How well do first-principles methods describe CH8N10 (P-1)?

### Volume
| source | value | notes |
|---|---|---|
| experiment | 9.55 Å³/atom | 173 K, diffraction |
| r2SCAN+rVV10 | 8.96 Å³/atom | calculated |